Simulation summary

Q: What does DFT (PBEsol) give for the (11-20) face of Ba1 Ir1 [R-3m] (6.5 Å slab) (remark: doubtful)?
A: The magnetic moment is 0.13 μB per atom.

Task: estimate the r2SCAN meta-GGA result for the (001) face of wolframite-type gallium tantalate [P2/c] (5.0 Å slab).
Answer: ionization energy 7.31 eV

Q: What does HSE06 hybrid DFT give for Cu1 S1 Sc1 Se1 [C2/m]?
A: The shortest distance between two atoms is 2.331 Å.

Task: estimate the DFT (PBEsol) result for tungsten on the iridium site (W_Ir) in L12 TiIr3 (1 in every 24 substituted).
Answer: substitution energy 1.06 eV

Task: estimate the PET-OMat-S (machine-learned potential) result for the (11-20) face of Al4 Cu1 Ni2 [R3m] (5.5 Å slab).
Answer: surface energy 1.34 J/m²

Task: estimate the r2SCAN meta-GGA result for the (010) surface of Rb2CaZn2S4 [C2/m] (7.9 Å film).
Answer: electron affinity 2.31 eV

Q: What does DFT (PBEsol) give for Au1 Pt2 [I4/mmm]?
A: The formation energy is 0.06 eV per atom.

Q: What does DFT (PBEsol) give for Ag1 Ba1 Zn2 [R-3m]?
A: The bulk modulus is 44 GPa.

Task: estimate the DFT (PBEsol) result for Gd2 Ge3 Zn6 [P-62m].
Answer: lattice constant a 7.493 Å and lattice constant c 3.982 Å
Measurements on it find a = 7.594, c = 4.029 Å (X-ray powder diffraction).

Task: estimate the r2SCAN meta-GGA result for aluminum on the zinc site (Al_Zn) in Be1 S2 Zn1 [Pna2_1] (1 in every 8 substituted).
Answer: lattice constant a 6.203 Å, lattice constant b 7.315 Å, lattice constant c 5.953 Å, mean distance from the doped site to its 4 nearest neighbours 2.291 Å and change in volume per atom 0.361 %

Q: What does EV93 give for Cu2 O8 Ti3 [C2/m] (remark: not the ground state)?
A: The calculated gap between filled and empty levels is 0.320 eV.

Task: estimate the r2SCAN+rVV10 result for In substituting for Mg in MgY4AuZn2 [R-3m] (1 in 4).
Answer: density of states within about 0.4 eV of the Fermi level 0.673 states/eV per atom